[DFT-PBEsol] Zr4AgGa in No. 97, -0.8% uniaxial deformation along [100] (remark: without LO-TO splitting): maximum zone-center phonon frequency (no LO-TO splitting) = 266 1/cm
[DFT-PBEsol] BaSrMgAs2 in No. 36, pressure: 1.5 GPa (remark: without LO-TO splitting): maximum zone-center phonon frequency (no LO-TO splitting) = 282 1/cm
[PET-MAD-S 1.6 (machine-learned potential)] HfTaCu in No. 107 (remark: without LO-TO splitting): maximum zone-center phonon frequency (no LO-TO splitting) = 181 1/cm
[MACE-MPA-0 (machine-learned potential)] Na3BiSe4 in No. 121 (remark: without LO-TO splitting): maximum zone-center phonon frequency (no LO-TO splitting) = 219 1/cm
[DFT-HSE06] Y3C in No. 71 (remark: without LO-TO splitting): maximum zone-center phonon frequency (no LO-TO splitting) = 391 1/cm
[MACE-MPA-0 (machine-learned potential)] TaV5 in No. 65 (remark: without LO-TO splitting): maximum zone-center phonon frequency (no LO-TO splitting) = 211 1/cm
[DFT-PBEsol] PdSnBi2 in No. 65, lattice fixed to that of PdSnSb2 (remark: without LO-TO splitting): maximum zone-center phonon frequency (no LO-TO splitting) = 196 1/cm
[vdW-DF-cx] Sc2AgSn in No. 225 (remark: without LO-TO splitting): maximum zone-center phonon frequency (no LO-TO splitting) = 216 1/cm
[DFT-r2SCAN] Ca3AsBrCl2 in No. 123 (remark: without LO-TO splitting): maximum zone-center phonon frequency (no LO-TO splitting) = 247 1/cm
[DFT (LDA)] K2CdBr2Cl2 in No. 12, -2.25% equibiaxial strain in (001) (remark: without LO-TO splitting): maximum zone-center phonon frequency (no LO-TO splitting) = 236 1/cm
[PET-OMat-S (machine-learned potential)] Ta6Ge2P in No. 189 (remark: without LO-TO splitting): maximum zone-center phonon frequency (no LO-TO splitting) = 449 1/cm
[DFT-PBEsol] rock-salt BaO in Fm-3m, +1% biaxial strain in the (001) plane, other dimensions held (remark: doubtful: two programs disagree under PBEsol; without LO-TO splitting): maximum zone-center phonon frequency (no LO-TO splitting) = 105 1/cm [experiment: unstrained BaO (Fm-3m): highest zone-centre phonon = 146 cm⁻¹ (infrared TO mode)]